{"compound": "La2FeTiS6", "space_group": "Fm-3m", "system": "at 6 GPa", "method": "r2SCAN", "volume [A^3/atom]": 19}
{"compound": "Na3Cr3GeO8", "space_group": "P2/m", "system": "+2% uniaxial strain along [010]", "method": "PBEsol", "total magnetic moment per atom [μB/atom]": 0.2}
{"compound": "ordered CsCl0.75Br0.25", "space_group": "Pmmm", "method": "RPBE", "hole effective mass m_h* harmonically averaged over directions [m₀]": 1.171}
{"compound": "ordered Cd0.5Zn0.5Se", "space_group": "P3m1", "method": "HSE06@PBE", "theoretical lowest direct band-gap energy E_dir [eV]": 1.621, "measured": "Cd0.5Zn0.5Se (alloy, F-43m): band gap = 2.1 eV (experimental value quoted from Adachi's 2009 compilation)"}
{"compound": "Sb2GaN3", "space_group": "P3m1", "method": "PBE", "remark": "doubtful", "N(E) within ~0.4 eV of E_F [states/eV per atom]": 0.310}
{"compound": "MnZrO3", "space_group": "R-3", "method": "PBEsol", "theoretical lowest direct band-gap energy E_dir [eV]": 1.962}
{"compound": "GeGa4Te7", "space_group": "P-3m1", "method": "PBE+D3(BJ)", "length of lattice vector a [Å]": 4.084, "c-axis lattice parameter [Å]": 21.51, "crystal density [g/cc]": 6.654, "mean NN distance [Å]": 2.804}
{"compound": "SrPdZnGe2", "space_group": "I-4m2", "system": "+3% uniaxial strain along [100]", "method": "PBEsol", "N(E) within ~0.2 eV of E_F [states/eV per atom]": 0.329, "E_strain [meV/atom]": 6.538, "uniaxial normal stress (compression negative) [GPa]": 3.416}
{"compound": "Pb3SnTi2O9", "space_group": "Cmmm", "system": "at 1.5 GPa", "method": "PBEsol", "volume [A^3/atom]": 12}
{"compound": "MgZn2O3", "space_group": "P3m1", "system": "+1.5% biaxial strain in the (10-10) plane", "method": "HSE06@PBE", "theoretical band gap E_g [eV]": 2.9, "measured": "MgZn2O3 (alloy, P63mc): band gap = 3.99 eV (film, optical transmission)"}
{"compound": "ordered W0.5Mo0.5S2", "system": "freestanding sheet", "method": "HSE06@PBE", "valence band maximum below the vacuum level [eV]": 6.0}
{"compound": "B2 LuAu", "space_group": "Pm-3m", "method": "vdW-DF-cx", "theoretical band gap E_g [eV]": 0.0, "measured": "band gap = 0 eV (CsCl type, a metal, no gap)"}
{"compound": "Zr2N2S", "space_group": "P63/mmc", "method": "r2SCAN", "electron band mass [m₀]": 0.43}
{"compound": "GaInAs2", "space_group": "P4/mmm", "method": "PBE", "heat of formation [eV per atom]": 0.1}
{"compound": "ordered In0.25Ga0.75Te", "space_group": "P3m1", "system": "-0.75% uniaxial strain along [1-100]", "method": "rVV10", "average strain perpendicular to the loading direction [%]": 0.148}
{"compound": "Na2LiF3", "space_group": "P-3m1", "method": "PET-OMAD-S (machine-learned potential)", "volume [A^3/atom]": 11}